First-principles data

* HfSnPt2Se8 (space group P2/m), -0.75% biaxial strain in the (001) plane: HSE calculated smallest direct gap 1.488 eV
* ZnAg$_{2}$C$_{2}$O$_{6}$ (space group P-3): MGGAC calculated smallest direct gap 2.939 eV
* Pb$_{3}$Zn$_{3}$S$_{2}$Se$_{4}$ (space group Cm), on the lattice of Cd3Zn3S2Se4: HSE calculated smallest direct gap 2.101 eV
* copper gallium diselenide (space group P4$_{2}$/m): M06-SX calculated smallest direct gap 3.909 eV, median energy of the optical transitions 7.463 eV [experimental value: CuGaSe2 (chalcopyrite, I-42d): band gap 1.66 eV]
* TlOBr (space group Pmmn), on the lattice of TlOCl: HSE06+D3(BJ) calculated smallest direct gap 1.873 eV
* Cs$_{2}$K$_{2}$HgSb$_{2}$ (cesium potassium mercury antimonide) (space group R-3m): DD-RSH-CAM calculated smallest direct gap 1.917 eV
* C12H16CdN2S8 (space group C2/m), -1.6% biaxial strain in the (010) plane: r²SCAN+rVV10 calculated smallest direct gap 1.566 eV
* Li$_{2}$Ba$_{2}$BiSb (lithium barium bismuth antimonide) (space group Imma), +2% biaxial strain in the (001) plane: MGGAC calculated smallest direct gap 0.940 eV
* Bi$_{2}$Sb$_{4}$SeTe$_{8}$ (space group Cm), +2.4% biaxial strain in the (001) plane: GW (G0W0@r²SCAN) calculated smallest direct gap 0.405 eV
* C$_{11}$H$_{13}$ClN$_{2}$O (space group P-1), +0.5% uniaxial strain along [100]: MS-B86bl calculated smallest direct gap 3.441 eV
* ZrSiSe$_{4}$ (space group I4$_{1}$/a): HSE calculated smallest direct gap 1.025 eV
* Sb2AsS2 (space group C2/m), +4.5% biaxial strain in the (100) plane: r²SCAN calculated smallest direct gap 0.679 eV
* cobalt phosphoselenide (space group P2$_{1}$/c): HSE calculated smallest direct gap 1.548 eV
* Ba$_{2}$Ag$_{2}$Te$_{2}$Se (space group C2/m): HSE calculated smallest direct gap 1.976 eV
* PbSb2O6 (space group P-31m): DFT-LDA calculated smallest direct gap 2.408 eV
* Ba$_{3}$La$_{3}$YO$_{9}$ (barium lanthanum yttrium oxide) (space group R3): HSE calculated smallest direct gap 4.514 eV
* strontium peroxide (space group Pa-3): r²SCAN calculated smallest direct gap 3.581 eV
* delafossite copper aluminum oxide (space group R-3m): mBJ calculated smallest direct gap 3.251 eV
* ordered PbSe$_{0.8}$Te$_{0.2}$ (space group R3m): GW (G0W0@r²SCAN) calculated smallest direct gap 2.038 eV
* BaLa$_{2}$O$_{4}$ (barium lanthanum oxide) (space group Cmcm), -0.75% uniaxial strain along [100]: SCAN calculated smallest direct gap 3.116 eV
* CsZnP (cesium zinc phosphide) (space group P-6m2), -1.6% uniaxial strain along [1-100]: mTASK calculated smallest direct gap 2.526 eV
* TiSn$_{3}$S$_{6}$Se$_{2}$ (space group R-3m): AM05 calculated smallest direct gap 0.403 eV
* ordered Si$_{0.5}$Ge$_{0.5}$S$_{2}$ (space group I-4), -3% biaxial strain in the (100) plane: HSE calculated smallest direct gap 3.884 eV, energy relative to the unstrained cell 10.13 meV/atom, mean in-plane stress, positive in tension -2.313 GPa
* Nb2O5 (space group P-1): HSE06+D3 calculated smallest direct gap 4.568 eV, hole mass (harmonic mean over directions) 1.001 m_e [experimental value: Nb2O5 (orthorhombic T-phase, Pbam): band gap 3.42 eV (powder, UV-vis spectroscopy)]
* PbIn$_{2}$O$_{4}$ (lead indium oxide) (space group Fd-3m): HSE calculated smallest direct gap 3.301 eV, shear modulus (Hill average) 26.33 GPa, Young's modulus (Hill average) 74.05 GPa, elastic constant C11 165.6 GPa, elastic constant C12 114.9 GPa, elastic constant C44 27.00 GPa
* C$_{4}$H$_{3}$N$_{3}$ (space group Pc), at 6 GPa: SCAN calculated smallest direct gap 4.514 eV
* tetragonal pentaerythritol (C$_{5}$H$_{12}$O$_{4}$), at 8 GPa: MS2 calculated smallest direct gap 6.136 eV
* Al$_{4}$GaP$_{3}$As$_{2}$ (space group Cm): r²SCAN calculated smallest direct gap 1.565 eV
* TiSnPtS$_{6}$ (titanium tin platinum sulfide) (space group R3): HSE06+D3(BJ) calculated smallest direct gap 1.804 eV
* Rn (space group Im-3m), at 3 GPa: r²SCAN+D3(BJ) calculated smallest direct gap 5.421 eV
* carbon disulfide (space group Pa-3): HSE12s calculated smallest direct gap 4.189 eV
* K$_{2}$HgSiSe$_{4}$ (space group I-42m): GGA-PBEsol calculated smallest direct gap 1.933 eV